crystal; space group; functional; calculated E_g^dir [eV]; calculated electronic band gap E_g with SOC included [eV]; calculated minimum vertical band gap in the presence of SOC [eV]; experimental value
SbF3; Imm2; HSE06 hybrid DFT; 6.74; 6.53; 6.69; SbF3 (Ama2): optical gap 4.3 eV (UV-vis-NIR absorption edge)